DFT results

## RhMg$_{2}$H$_{2}$ (I4/mmm, No. 139)
r²SCAN results
atomic volume: 11.5 Å³ per atom

## ThAc$_{2}$O$_{4}$Te (P4/mmm, No. 123)
r²SCAN results
atomic volume: 20.6 Å³ per atom

## SiAsH (Cmc2$_{1}$, No. 36)
HSE06+D3 results
atomic volume: 16.2 Å³ per atom

## Pd$_{3}$B (Pnma, No. 62)
r²SCAN results
atomic volume: 12.7 Å³ per atom
experiment: volume 12.49 Å³/atom (diffraction)

## Cd$_{3}$MnBa$_{2}$As$_{4}$ (P2$_{1}$/m, No. 11)
r2SCAN+rVV10 results
atomic volume: 26.6 Å³ per atom

## Th7In9 (I4/mmm)
GGA-PBE results
atomic volume: 28.4 Å³ per atom

## ZnBa$_{2}$Br$_{6}$ (Fm$\bar{3}$m, No. 225)
r²SCAN results
atomic volume: 30.0 Å³ per atom

## AuK$_{3}$S$_{2}$ (R$\bar{3}$c, No. 167)
r2SCAN+rVV10 results
atomic volume: 30.8 Å³ per atom